Simulation summary

Crystal; Symmetry; System; Method; Remark; E_form [eV per atom]; measured
PdSnSe4; P2/m; two-dimensional structure, 1-layer-thick film; TM; doubtful: it includes the strain energy of another functional's geometry; -0.31; -
Ca2Mn3ReO16; Cm; -; GAM; doubtful: it includes the strain energy of another functional's geometry; -1.30; -
α-Si3N4; P31c; -; BLYP+D3; doubtful: it includes the strain energy of another functional's geometry; -1.35; formation enthalpy = -828.7 kJ/mol, or -1.227 eV/atom (powder, 298.15 K, fluorine combustion calorimetry)
RhCo8; I4/mmm; -; MACE-MPA-0 (machine-learned potential); -; 0.03; -
AlPSiS; P3m1; two-dimensional structure, 1-layer-thick film; rVV10; -; -0.53; -
Mo2W6Cr; Immm; -; HSE06 hybrid DFT; -; 0.14; -
Ru3WNi2Cu2Al8; Fmmm; -; DFT (PBEsol); -; -0.43; -
BaPdO3; C2/m; -; DFT (PBEsol); -; -1.60; -
K2PdS2; Cmc21; -; AM05; doubtful: it includes the strain energy of another functional's geometry; -0.94; -
InPd4Sb3; Imm2; -; HSE06 hybrid DFT; -; -0.62; -
La2Rh2Ga; Cmce; -; DFT (PBEsol); -; -0.76; -
MgTiNi2Sb2; I-42d; -; r²SCAN+rVV10; doubtful: it includes the strain energy of another functional's geometry; -0.62; -
CaCu4Zn4; I4/m; -; r²SCAN+D3(BJ); -; -0.08; -
TaMo6; I4/mmm; -; SevenNet-0 (machine-learned potential); -; -0.08; -
YScIr6B; F-43m; -; TM; -; -0.65; -
Pt2AuZn3; P4/mmm; -; r2SCAN meta-GGA; -; -0.49; -
Ir4CuAl5; P4/mmm; -; DFT (PBEsol); -; -0.79; -
YNi2Zn4; P42/mnm; -; DFT (PBEsol); -; -0.34; -
Mn3Fe4; Fmm2; -; SevenNet-0 (machine-learned potential); -; -0.06; -
Mg4Zn3O7; I4/mmm; -; r²SCAN+D3(BJ)-ATM; -; -2.39; -
Ti2V2Ir; I4/mmm; -; SevenNet-l3i5 (machine-learned potential); -; -0.48; -
V3Ag2; I4/mmm; -; HSE06 hybrid DFT; doubtful: it includes the strain energy of another functional's geometry; 0.17; -
Nb3Al2; P4/mbm; -; mBEEF; doubtful: it includes the strain energy of another functional's geometry; -0.29; -
Y3Al2N5; Immm; -; rev-vdW-DF2; doubtful: it includes the strain energy of another functional's geometry; -1.41; -